Simulation summary

Calculations on PdNi3 (space group Cmmm, orthorhombic) with PBEsol yield a unit cell dimension a of 5.070 Å, a unit-cell parameter b of 7.086 Å, a unit-cell parameter c of 2.578 Å, a ρ of 10.13 g/cm3 and an average nearest-neighbor distance ⟨dNN⟩ of 2.531 Å.
With GW (G0W0 from PBE), we obtain for ordered KCl0.5Br0.5 (space group R-3m, rhombohedral) a calculated band gap of 7.29 eV.
Calculations on Ti3NbSi8 (space group Cm, monoclinic) with LDA yield a N(E) within ~0.4 eV of EF of 0.355 states/eV per atom.
Calculations on Bi2FeAlO6 (space group R3) (+0.75% biaxial strain in the (0001) plane) with LDA yield a me* of 4.04 m_0.
With PW91, we obtain for GaAlSe3 (space group Cm, monoclinic) a calculated band gap of 0.55 eV.
With BLYP, we obtain for Cu2AlSe2 (space group I4/mmm, tetragonal) a volume of 22.1 A^3/atom.
Calculations on ordered WS1.75Se0.25 (space group Pm, monoclinic) (under uniaxial strain of +1% in the [010] direction) with r2SCAN yield a calculated lowest direct band-gap energy E_dir of 1.543 eV.
Calculations on Sr2N (space group R-3m, rhombohedral) (under uniaxial strain of -0.5% in the [0001] direction) with PET-OMAD-S (machine-learned potential) yield a volume of 30.4 A^3/atom.
With HSE06, we obtain for Al6Se7 (space group P21/m) (on the lattice of In6Se7) a calculated lowest direct band-gap energy E_dir of 1.055 eV.
With PBEsol, we obtain for Li3Ag2F5 (space group Immm, orthorhombic) a unit cell dimension a of 2.873 Å, a unit-cell parameter b of 4.398 Å, a unit-cell parameter c of 16.56 Å, a ρ of 5.263 g/cm3, an average nearest-neighbor distance ⟨dNN⟩ of 2.042 Å and a min. Ag–1NN distance of 2.307 Å.
With PBEsol, we obtain for Ba3Y2O6 (space group I4/mmm, tetragonal) a Voigt–Reuss–Hill shear modulus of 36.16 GPa, a modulus of elasticity (Hill average) of 95.90 GPa, a c11 of 132.4 GPa, a c12 of 92.44 GPa and a c13 of 60.37 GPa.
With MACE-MPA-0 (machine-learned potential), we obtain for YScInN3 (space group P3m1) a frequency of the lowest Γ-point optical mode (negative values denote imaginary frequencies) of 79.08 cm⁻¹.
Calculations on Sc2GaAlO6 (space group Cm, monoclinic) (+3.6% isotropic strain within the (100) plane) with PBEsol yield an energy relative to the unstrained structure of 15.62 meV atom⁻¹ and an average of the two in-plane principal stresses (tension taken as positive) of 6.319 GPa.
With PBE, we obtain for Mn2AuIn (space group P4/mmm, tetragonal) (-1% isotropic strain within the (110) plane) a relative change in the (110) interplanar spacing of 0.574 %.
With PBE+D3(BJ), we obtain for MgAl2S2Se2 (space group R-3m, rhombohedral) (-1.6% isotropic strain within the (0001) plane) a volume of 21.5 A^3/atom.
With B3LYP, we obtain for h-BN (space group P63/mmc) a calculated lowest direct band-gap energy E_dir of 5.260 eV. Experimentally, BN (hexagonal (layered), P63/mmc) has a smallest direct gap of 6.42 eV (film, 300 K, photocurrent excitation spectroscopy).